hcp Xe [P63/mmc] by r²SCAN+rVV10 → shear modulus 2.8 GPa, elastic modulus (E) 6.9 GPa, Poisson's ratio (μ) 0.23, theoretical density 3.81 g/cm^3, bulk modulus of elasticity 4.2 GPa, universal anisotropy 0.22 [experiment: Xe (Fm-3m): bulk modulus 3.64 GPa; Xe (solid, Fm-3m): density 3.6 g/cm³]
Sc4HfRu5 [P4/mmm] by DFT (r2SCAN) → shear modulus 68.5 GPa, elastic modulus (E) 180 GPa, Poisson's ratio (μ) 0.32, theoretical density 8.75 g/cm^3, bulk modulus of elasticity 162 GPa, universal anisotropy 0.52